Calculations on half-Heusler hafnium nickel tin with r2SCAN0 yield an enthalpy of formation of -0.72 eV atom⁻¹.

Measurements on Sc (P63/mmc) find a shear modulus of 29.1 GPa (CRC handbook value), a Young's modulus of 75.2 GPa (298 K), a Poisson's ratio of 0.279 (polycrystal, 295 K), a C11 of 99.3 GPa (hcp, single crystal, 298 K), a C12 of 39.7 GPa (single crystal) and a C13 of 29.5 GPa (single crystal, 300 K). Calculations on hcp Sc [P63/mmc] with rev-vdW-DF2 yield an isotropic shear modulus of 33.6 GPa, a polycrystalline elastic modulus E of 84.1 GPa, an aggregate Poisson's ratio of 0.253, an elastic stiffness constant C11 of 105 GPa, an elastic stiffness constant C12 of 38.6 GPa and an elastic stiffness constant C13 of 29.7 GPa.

With PBE+D3, we obtain for potassium triniobate (KNb3O8) [Cmcm] (remark: the highest of several in any direction) a Γ-point LO phonon wavenumber of 978 1/cm.

In experiments on BaMoO4 (I41/a), the bulk modulus is 56 GPa (scheelite, high-pressure synchrotron powder X-ray diffraction). Calculations on scheelite-type BaMoO4 [I41/a] with PET-OMAD, Reuss's bound at 300 K, on a structure that the potential relaxed and DFT didn't yield a bulk modulus K of 58 GPa.

With vdW-DF2, we obtain for crocoite (lead chromate) an elastic stiffness constant C33 of 69.9 GPa, an elastic stiffness constant C44 of 23.4 GPa and an elastic stiffness constant C66 of 15.2 GPa.

Experimentally, RhSi (P21/c) has a volume of 13.04 Å³/atom (diffraction). With PBE, we obtain for RhSi [P21/c] a volume per atom of 13.4 Å^3/atom.

Calculations on MnNi [P4/mmm] with r2SCAN+rVV10 yield an E_coh of 4.48 eV atom⁻¹.

Experiment gives OsO2 (P42/mnm) a volume of 10.75 Å³/atom (diffraction). Calculations on rutile-type osmium dioxide with r2SCAN yield a volume per atom of 10.6 Å^3/atom.